DFT results

When Cs2AgInCl6 (Fm-3m) is measured, a = 10.47 Å (cubic double perovskite (elpasolite), 300 K, powder XRD). Within r²SCAN+rVV10, Cs2AgInCl6 double perovskite in Fm-3m is found to have a lattice constant a of 10.423 Å.

When HoB2 (P6/mmm) is measured, a = 3.283, c = 3.815 Å (polycrystal, powder X-ray diffraction). Within BEEF-vdW, AlB2-type HoB2 is found to have a lattice constant a of 3.280 Å and a lattice constant c of 3.834 Å.

Measurements on BaTiO3 (Pm-3m) find a = 4.009 Å (cubic, above 120 C). Within PBEsol, cubic BaTiO3 is found to have a lattice constant a of 3.970 Å.

Within r²SCAN+rVV10, Ga2 O4 Sr1 in P2_1/c is found to have a lattice constant a of 8.333 Å, a lattice constant b of 8.949 Å, a lattice constant c of 10.654 Å and a cell angle β of 93.93 degrees.

When Cu2 Rb2 S4 Ti1 (P42/mcm) is measured, a = 5.605, c = 13.154 Å (153 K, X-ray diffraction). Cu2 Rb2 S4 Ti1 in P4_2/mcm was studied in r²SCAN+D3, where its lattice constant a equals 5.546 Å and its lattice constant c equals 13.128 Å.

Experimentally, MgSiO3 (R-3) has a = 4.728, c = 13.559 Å (ilmenite type). ilmenite-type MgSiO3 was studied in rVV10, where its lattice constant a equals 4.799 Å and its lattice constant c equals 13.700 Å.

Experiment gives Mg3Sb2 (P-3m1) a = 4.562, c = 7.229 Å (trigonal, CaAl2Si2-type, 299.45 K, synchrotron powder XRD). alpha-Mg3Sb2 was studied in BLYP, where its lattice constant a equals 4.646 Å and its lattice constant c equals 7.430 Å.

In the lab, Gd1 In3 (Pm-3m) shows a = 4.61 Å (AuCu3 type, X-ray diffraction). Gd1 In3 in Pm-3m was studied in PBE, where its lattice constant a equals 4.678 Å.